Calculated properties

Ni₂PdO₄ (nickel palladium oxide) (Cmmm, #65) by PBEsol -> cell volume per atom 10.3 Å^3/atom
Al₅AsP₄ (Imm2, #44) by r2SCAN -> cell volume per atom 21.0 Å^3/atom
ReFeB₂ (rhenium iron boride) (Amm2, #38) by MS-B86bl -> cell volume per atom 9.1 Å^3/atom
C₂Mo₄PSi (P6̄m2, #187) by PBEsol -> cell volume per atom 12.5 Å^3/atom
C49-Si₂Ti, biaxial ε∥ = +1%, (100) plane by HISS -> cell volume per atom 14.0 Å^3/atom [experiment: unstrained Si2Ti (Fddd): volume 14.14 Å³/atom (diffraction)]
CaMgS₂ (calcium magnesium sulfide) (P4/mmm, #123) by LDA -> cell volume per atom 19.5 Å^3/atom
PdNiGe (palladium nickel germanide) (P4/nmm, #129), +0.5% uniaxial deformation along [001] by HSE06 -> cell volume per atom 13.4 Å^3/atom
K₂RbSc₃S₆ (potassium rubidium scandium sulfide) (Cm, #8) by PET-MAD-S 1.6+D3(BJ) (machine-learned potential) -> cell volume per atom 23.2 Å^3/atom
Li₂ScGaSe₄ (lithium scandium gallium selenide) (I4̄, #82) by AM05 -> cell volume per atom 25.3 Å^3/atom
GeIrSi (Pmn2₁, #31) by LDA -> cell volume per atom 16.0 Å^3/atom
ScCu4Al (F-43m) by PBEsol -> cell volume per atom 13.5 Å^3/atom
CdCu₂GeS₂Se₂ (Fmm2, #42), biaxial ε∥ = -1.2%, (001) plane by LDA -> cell volume per atom 20.3 Å^3/atom